First-principles data

[r2SCAN+SOC] CrVNb4C2N4 (Cm, No. 8), (100)-plane biaxial strain: +3%, cell clamped out of plane: DOS near EF (about ±0.4 eV) = 0.401 states/eV per atom, E_strain = 43.11 meV/atom, half-trace of the in-plane stress tensor (compression negative) = 21.09 GPa
[DFT-r2SCAN] HfIr2Cu (P4/mmm): lowest q = 0 optical phonon frequency ν_opt (minus sign if imaginary) = 111.5 cm-1
[HLE17] NbTlBa2O6 (I4/m, No. 87): calculated minimum direct band gap = 2.427 eV
[DFT-PBEsol] SiC (P42/mnm): lowest q = 0 optical phonon frequency ν_opt (minus sign if imaginary) = 139.6 cm-1, mean phonon thermal conductivity κph at a temperature of 300 K = 395.9 W m-1 K-1, κph(300 K) perpendicular to the c axis = 335.2 W m-1 K-1, c-axis component of the lattice thermal conductivity tensor at 300 K = 517.4 W m-1 K-1, average lattice thermal conductivity of the isotopically pure crystal at 300 K = 432.4 W m-1 K-1 [expt.: SiC (4H, P63mc): thermal conductivity = 345 W/(m K) (single crystal, along c, 300 K, semi-insulating); SiC (6H, P63mc): thermal conductivity = 4.9 W/(cm K) (in the basal plane, 298 K); SiC (α, P63mc): thermal conductivity = 490 W/(m K) (300 K)]
[PET-OMAD-S (machine-learned potential)] MgCa2SbAs (Cmc2_1, No. 36): lowest q = 0 optical phonon frequency ν_opt (minus sign if imaginary) = 65.47 cm-1
[TPSS] L11 CuPt (R-3m, No. 166), P = 6 GPa: mean atomic volume = 13.3 A^3/atom
[DFT-r2SCAN] Sc3LuS3O4 (Amm2, No. 38): enthalpy of formation = -3.02 eV atom⁻¹
[SevenNet-0 (machine-learned potential)] HfNbN2 (P-3m1): G_VRH = 103.1 GPa, polycrystalline Young's modulus (Hill) = 277.4 GPa, elastic stiffness constant C11 = 400.8 GPa, elastic stiffness constant C12 = 240.0 GPa, elastic stiffness constant C13 = 226.3 GPa, elastic stiffness constant C33 = 512.0 GPa
[HSE06+BSE] ScTlF6 (R-3, No. 148), P = 20 GPa: Eb (lowest direct exciton) = 1.135 eV, lowest optically allowed excitonic transition energy = 5.534 eV, BSE refractive index at 589 nm = 1.756
[GW (G0W0 from HSE06)] AlCuSeTe (I2_12_12_1, No. 24): calculated E_gap = 2.00 eV
[MACE-MPA-0 (machine-learned potential)] NbPt6Sn (P4/mmm): mean atomic volume = 16.4 A^3/atom
[DFT-PBEsol] Al3P2As (Imm2, No. 44), biaxial ε∥ = -1.6%, (001) plane (remark: without LO-TO splitting): highest-frequency Γ mode without LO–TO splitting = 441 cm-1
[PET-OMat-S (machine-learned potential)] NaNiO2 (P21/c), +3% shear strain between [100] and [010] (remark: without LO-TO splitting): highest-frequency Γ mode without LO–TO splitting = 550 cm-1
[DFT-PBEsol] Au5Ir2 (C2/m, No. 12): lowest q = 0 optical phonon frequency ν_opt (minus sign if imaginary) = 62.70 cm-1
[DFT-PBEsol] eta-Mn3N2 (I4/mmm), -1.6% uniaxial strain along [001]: calculated E_gap = 0.00 eV
[DFT-HSE06] CuPtCo (Imm2, No. 44): DOS near EF (about ±0.2 eV) = 0.263 states/eV per atom, spin polarisation in the vicinity of the Fermi level = -15.02 %, largest local magnetic moment (spin contribution) = 2.462 μB
[SevenNet-l3i5 (machine-learned potential)] ordered Mg0.4Hg0.6Te (I-4m2, No. 119): G_VRH = 11.72 GPa, polycrystalline Young's modulus (Hill) = 31.52 GPa, elastic stiffness constant C11 = 53.27 GPa, elastic stiffness constant C12 = 19.52 GPa, elastic stiffness constant C13 = 29.26 GPa, elastic stiffness constant C33 = 41.97 GPa
[DFT-r2SCAN] Cu4CaSb2 (R-3m, No. 166): DOS near EF (about ±0.2 eV) = 0.250 states/eV per atom
[DFT-PBEsol] Zr2RhNiCu2Al2 (P-4m2) (remark: doubtful: the cell is unstable against strain in DFT): elastic stiffness constant C11 = 219.3 GPa, elastic stiffness constant C12 = 119.9 GPa, elastic stiffness constant C13 = 140.0 GPa, elastic stiffness constant C33 = 203.8 GPa, elastic stiffness constant C44 = -15.69 GPa
[optB86b-vdW] CdFeRhSc (I-4m2, No. 119): total magnetic moment per atom = 0.42 μB per atom
[DFT-r2SCAN] Lu2SiO5 (I4_1/amd, No. 141): mean atomic volume = 13.9 A^3/atom [expt.: Lu2SiO5 (C2/c): volume = 12.84 Å³/atom (293 K, diffraction)]
[PET-OMAD-S (machine-learned potential)] Cd4AuZr (P6/mmm, No. 191): elastic stiffness constant C11 = 149.6 GPa, elastic stiffness constant C12 = 82.13 GPa, elastic stiffness constant C13 = 52.56 GPa, elastic stiffness constant C33 = 159.1 GPa, elastic stiffness constant C44 = -9.75 GPa
[LDA+U] TaCuO3 (R-3c, No. 167): effective mass of electrons = 0.54 m_e
[DFT (LDA)] GaSe (Cm, No. 8): mean atomic volume = 23.7 A^3/atom [expt.: GaSe (P63/mmc): volume = 24.13 Å³/atom (diffraction)]